1. La₃ZnCd₂Ga₉ in No. 22: PBEsol (remark: doubtful: it relaxed to a cell whose proportions differ from the given one's by over 8%) ΔH_f -0.5 eV/atom
2. AgZn₄ in No. 12, (100) face, thickness t = 11.8 Å: HSEsol density of states within about 0.2 eV of the Fermi energy 0.224 states/eV per atom
3. ScNbO₄ in No. 12: r²SCAN+rVV10 calculated band gap 3.7 eV; vs experimental value: ScNbO4 (monoclinic wolframite-type, P2/c): band gap = 4.8 eV (powder, UV-vis diffuse reflectance)
4. CoHfF₆ in No. 225, neutral Coᵢ, supercell size: 32 atoms, reference: pure elements: r2SCAN ΔE_f 3.6 eV
5. Cu₂ZnSnSeSTe₂ in No. 8: PBEsol V/N 24 Å^3/atom
6. In₃AlGa₂N₅As in No. 8: BLYP density of states within about 0.4 eV of the Fermi energy 0.079 states/eV per atom
7. Ga₅N₃S₃ in No. 25: r2SCAN V/N 15 Å^3/atom
8. Sr2CoMoO6 in I4/m, Na substituting for Sr, 1 in 6: PBEsol (remark: not the ground state) largest single-site spin moment (m_max) 2.699 Bohr magnetons
9. Y₂Au₂Pb in No. 136: HSEsol calculated band gap 0.0 eV
10. MgCu₂SiS₂Se₂ in No. 5: r²SCAN+D3(BJ) calculated maximum gap around the Fermi energy 1.773 eV, calculated E_LUMO − E_HOMO 1.773 eV
11. Ag₃AsS₄ in No. 31, Br_S (site 1 of 3), on 1 of 16 sublattice sites: HSE06 lattice parameter a 7.915 angstrom, length of lattice vector b 7.130 angstrom, cell length c 6.665 angstrom, mean distance between the dopant and its 4 nearest neighbours 2.799 angstrom, atomic volume change ΔΩ/Ω_0 1.912 %
12. Zr₃Ni₈Al in No. 8: r²SCAN+rVV10 density of states within about 0.4 eV of the Fermi energy 0.719 states/eV per atom
13. Sc₃FeGa₃Sn₂ in No. 189, neutral Fe_Ga, supercell size: 27 atoms, reference: pure elements: r2SCAN (remark: doubtful) ΔE_f 0.6 eV
14. MnFe₂Pd₄Ni₅ in No. 99, neutral v_Ni (next to 4 Fe and 8 Pd), supercell size: 48 atoms, reference: pure elements: PBEsol ΔE_f 1.5 eV
15. Ca₃NiAl₃Si₂ in No. 189, (10-10) face, thickness t = 5.9 Å: PBEsol work function 3.4 eV
16. ordered Cd₀.₂₅Hg₀.₇₅Se in No. 121, As_Se, on 1 of 16 sublattice sites: SCAN+rVV10 (remark: doubtful: it includes the strain energy of another functional's geometry) substitutional energy 1.2 eV
17. Zr5VRu4 in P4/mmm: PBEsol (remark: not the ground state; doubtful) density of states within about 0.2 eV of the Fermi energy 0.679 states/eV per atom
18. Zr8MoWGe6 in I-42m: r2SCAN density of states within about 0.4 eV of the Fermi energy 0.543 states/eV per atom, shear modulus (VRH average) 77.55 GPa, VRH Young's modulus 198.5 GPa, mixing enthalpy with respect to I4/mcm Zr₄MoGe₃ and I4/mcm Zr₄WGe₃ 0.019 meV per atom, Poisson's ratio (Voigt–Reuss–Hill average) 0.280, speed of sound (longitudinal, polycrystalline) 5.589 km s⁻¹
19. NbRu₂Al in No. 123, (110) face, thickness t = 4.4 Å: r²SCAN+rVV10 work function 4.7 eV
20. ScZr₂Fe in No. 62, (001) face, thickness t = 8.5 Å: PBEsol surface energy per unit area 1.8 J/m2
21. Ti₅Si₃ in No. 193, Ru_Ti (15-fold site), on 1 of 20 sublattice sites: HSE06 (remark: doubtful: it includes the strain energy of another functional's geometry) substitutional energy 0.6 eV
22. Ta₂CrFe₃ in No. 166, neutral Fe_Cr, supercell size: 24 atoms, reference: pure elements: PBEsol ΔE_f 0.0 eV
23. AgInSn in R3m, (11-20) surface, 6.7 Å film: r2SCAN calculated band gap 0.0 eV
24. BaAg₂SiS₂Te₂ in No. 5: r²SCAN+SOC calculated band gap 1.1 eV
25. Sr₂Ni₃RuGe₄ in No. 21: r2SCAN ΔH_f -0.5 eV/atom
26. ordered CdTe₀.₇₅Se₀.₂₅ in No. 8: PET-OMat-S (machine-learned potential) ΔH_f -0.5 eV/atom
27. TaCo₈ in No. 139: PET-OMat-S (machine-learned potential) single-crystal elastic constant C44 122.7 GPa, Poisson's ratio (Voigt–Reuss–Hill average) 0.303, speed of sound (longitudinal, polycrystalline) 5.364 km s⁻¹, v_t (polycrystal) 2.853 km s⁻¹, Debye temperature (elastic) 420.5 K
28. Ti₆V₆Mn₂Cu in No. 69: r²SCAN+rVV10 (remark: doubtful: it includes the strain energy of another functional's geometry) ΔH_f 0.0 eV/atom
29. Ba₂ZrRuO₆ in No. 225, neutral v_O, simulation box of 30 atoms: HSE03 total magnetization of the cell 6 Bohr magnetons, largest single-site spin moment (m_max) 1.664 Bohr magnetons
30. ZrTiNb₂Si₈ in No. 21: revTPSS density of states within about 0.4 eV of the Fermi energy 0.269 states/eV per atom
31. Ga3As2Sb in P31m, (10-10) surface, 12.3 Å film: rSCAN valence band maximum below the vacuum level 5.1 eV
32. CaLaZnIn, (110) film, about 8 Å thick: GAM density of states within about 0.2 eV of the Fermi energy 0.729 states/eV per atom